DFT-LDA gives the (11-20) surface of InAlSb2 in R3m (9.1 Å film) an IP of 4.84 eV. DFT-LDA predicts that a nanosheet of Mo2S3Te in P21/m (1 ML) (remark: doubtful) has an IP of 5.13 eV. DFT-LDA gives a (110) slab of Ag4WO4 in I4/mmm (9.9 Å thin film) an IP of 5.08 eV. rev-vdW-DF2 gives the (110) surface of InAlN2 in I-42d (10.0 Å film) an IP of 5.50 eV. DFT-LDA predicts that a sheet of GeBiSbTe4 in P2/m (2 layers) has an IP of 4.92 eV. HSE06@PBE predicts that a nanosheet of boron nitride (BN) in Fmm2 (2-layer) has an IP of 6.56 eV. GGA-PBE gives a (100) slab of KLaTi2O6 in I-42m (8.2 Å thin film) an IP of 6.06 eV. GGA-PBE gives a (101) slab of tetragonal indium monotelluride in I4/mcm (5.5 Å thin film) an IP of 4.63 eV. rSCAN predicts that a (001) slab of lithium nitride hydride (Li4NH) in I41/a (12.3 Å thin film) has an IP of 2.54 eV. HSE gives P substituting for C in a sheet of C (1 in 32) an IP of 4.90 eV. PBE+D3(BJ) predicts that a (11-20) slab of Na3LiS4 in P-6m2 (8.6 Å thin film) has an IP of 4.14 eV. GGA-PBE gives the (11-20) surface of Hg2SeTe in R3m (6.9 Å film) an IP of 5.15 eV. GGA-PBE gives a (110) slab of CsRbGeF6 in F-43m (12.7 Å thin film) an IP of 8.10 eV. LDA+SOC predicts that a sheet of 3R-WS2 in R3m (2 layers) (remark: doubtful) has an IP of 5.49 eV. In experiments on WS2 (R3m), the ionisation energy is 5.74 eV (film, 1 layer). PBE+D3(BJ) gives a nanosheet of InGaSSe in R3m (1 ML) an IP of 5.86 eV. MS2 predicts that a sheet of GaSe in P-6m2 (4 layers) has an IP of 5.40 eV. When GaSe (P-6m2) is measured, the ionisation energy is 5.4 eV (ultraviolet photoemission in ultrahigh vacuum).